Computed values

When Li8AlSn intermetallic (space group R-3m) is calculated with r²SCAN, the ΔEf is -0.23 eV per atom.
We ran r²SCAN on orthorhombic YPdAl and found that its bulk modulus is 103 GPa.
When RaMgAcTaO6 (space group R-3m) is calculated with HSE, the computed smallest direct band-gap energy Eg,dir is 5.40 eV.
When lithium platinum mercury germanide (Li4PtHgGe2) (space group R3m) is calculated with r²SCAN, the magnetization M is 0.00 μ_B/atom.
When cesium strontium fluoride (Cs5Sr2F9) (space group C2/m) is calculated with r²SCAN, the crystal density is 4.29 g/cm^3.
We ran r²SCAN on ordered Ta1.5Nb0.5GaC (space group P3m1) and found that its mean atomic volume is 14.2 A^3/atom.
We ran r²SCAN on VMoBe4 intermetallic (space group F-43m) and found that its bulk modulus is 185 GPa.
We ran HSE on I1 O2 (space group Fdd2) and found that its computed band gap Eg is 3.08 eV.
We ran G0W0 from r2SCAN on Na4ZnO3 (space group P-1) (start: r²SCAN) and found that its lowest direct r2SCAN+G0W0 bandgap is 3.82 eV and its smallest vertical gap minus band gap by single-shot GW on r2SCAN orbitals is 0.00 eV.
We ran a learned potential, on a structure that the potential relaxed and DFT didn't on magnesium nickel iron oxide (Mg5Ni2Fe5O7) (space group P4/mmm) and found that its equilibrium volume V0 from ML force field relaxation only (no DFT relaxation) is 9.90 A^3/atom, its E_f (MLIP energy and geometry, not DFT-relaxed) is -1.895 eV per atom and its energy relative to competing phases from a machine-learning potential, on a geometry optimized with the potential but not with DFT is 80 meV per atom.
When gold scandium fluoride (Au2Sc3F15) (space group P-1) is calculated with r2SCAN+rVV10, the bulk modulus is 35 GPa.
When La2NiN2 (space group I4/mmm) is calculated with r²SCAN, the crystal density is 7.11 g/cm^3, the energy relative to the most stable decomposition products is -37 meV per atom, the atomisation energy per atom is 5.67 eV per atom and the total density of states (TDOS) at EF is 0.18 per eV per atom.
When cesium gallium selenide (CsGaSe2) (space group C2/c) is calculated with r²SCAN, the mean atomic volume is 35.0 A^3/atom.
When calcium chromium osmium oxide (Ca2CrOsO6) (space group P2_1/m) is calculated with r²SCAN, the maximum altermagnetic splitting ΔE_max is 0.11 eV, the average altermagnetic (AM) splitting of opposite-spin bands is 0.018 eV and the energy gain of the most stable altermagnetic configuration over the lowest non-altermagnetic one is 14.6 meV per magnetic atom.
We ran r²SCAN on iron arsenide (Fe2As) (space group Pbcm) and found that its mean atomic volume is 13.3 A^3/atom. In the lab, Fe2As (P4/nmm) shows a volume of 13.10 Å³/atom (diffraction).
When H1 Na1 O1 (space group P2_13) is calculated with r²SCAN, the crystal density is 2.20 g/cm^3, the energy relative to the most stable decomposition products is 38 meV per atom and the atomisation energy per atom is 3.49 eV per atom. As measured, H1 Na1 O1 (Cmcm) has a density of 2.03 g/cm³ and a cohesive energy of 999.75 kJ/mol, or 3.4539 eV per atom (298 K).
When K1 Se4 Si1 Y1 (space group C2/m) is calculated with r2SCAN+rVV10, the crystal density is 3.61 g/cm^3, the energy relative to the most stable decomposition products is 70 meV per atom and the atomisation energy per atom is 4.34 eV per atom.
When cubic spinel ZnIn2S4 is calculated with HSE, the computed band gap Eg is 2.37 eV. In the lab, ZnIn2S4 (Fd-3m) shows a band gap of 2.4 eV (spinel, 80 K, photoluminescence and resonant Raman).
When Al1 O4 P1 (space group C222) is calculated with HSE, the computed band gap Eg is 7.38 eV. Experimentally, Al1 O4 P1 (phase not stated) has an optical gap of 8.1 eV.
When WOsPt (space group Pnma) (wavelength: 633, thickness: 10) is calculated with r²SCAN, the metric chroma (C*) is 2, the total solar absorptance of a smooth, flat surface is 40 %, the T_vis (daylight, 10 nm thick film) is 10 %, the hyperbolic window width ΔE is 0.00 eV and the reflectance difference between polarizations at 633 nm is 1 points.
We ran GGA-PBE on scandium beryllium silicide (ScBeSi2) (space group P4/nmm) and found that its mean atomic volume is 14.6 A^3/atom.
We ran r2SCAN+rVV10 on Li7Ag5S6 (space group P1) and found that its magnetization M is 0.00 μ_B/atom.
When Cs1 Fe1 K1 O5 P1 (space group P2_1/m) is calculated with a learned potential, on a structure that the potential relaxed and DFT didn't, the equilibrium volume V0 from ML force field relaxation only (no DFT relaxation) is 18.74 A^3/atom, the E_f (MLIP energy and geometry, not DFT-relaxed) is -2.296 eV per atom and the energy relative to competing phases from a machine-learning potential, on a geometry optimized with the potential but not with DFT is 27 meV per atom.
When ScRh2Sn intermetallic (space group Fm-3m) is calculated with r²SCAN, the G-modulus is 57 GPa and the Young's modulus is 155 GPa.
We ran HSE on Li2TlBi (space group Fm-3m) and found that its computed band gap Eg is 0.00 eV.
We ran r²SCAN on MgAu2Sn3Bi3 intermetallic (space group R3m) and found that its crystal density is 8.87 g/cm^3, its atomisation energy per atom is 2.88 eV per atom and its total density of states (TDOS) at EF is 0.269 per eV per atom.
When uranium beryllium silicide (UBeSi) (space group P6_3/mmc) (treated as non-magnetic) is calculated with r²SCAN, the mean atomic volume is 16.3 A^3/atom.
When hafnium beryllium boride (HfBe3B2) (space group P6/mmm) is calculated with GGA-PBE, the ΔEf is -0.15 eV per atom.
When strontium copper zinc oxide (Sr2CuZnO4) (space group P4/mmm) is calculated with r²SCAN, the ΔEf is -2.05 eV per atom.
We ran r²SCAN on gadolinium titanium nitride (GdTiN2) (space group R-3m) and found that its G-modulus is 145 GPa and its Young's modulus is 355 GPa.
When Co8FeS8 (space group Fm-3m) is calculated with r²SCAN, the crystal density is 5.72 g/cm^3, the atomisation energy per atom is 4.31 eV per atom and the total density of states (TDOS) at EF is 0.34 per eV per atom.
We ran GGA-PBE on CeRh2Al5 intermetallic (space group Immm) and found that its magnetization M is 0.09 μ_B/atom.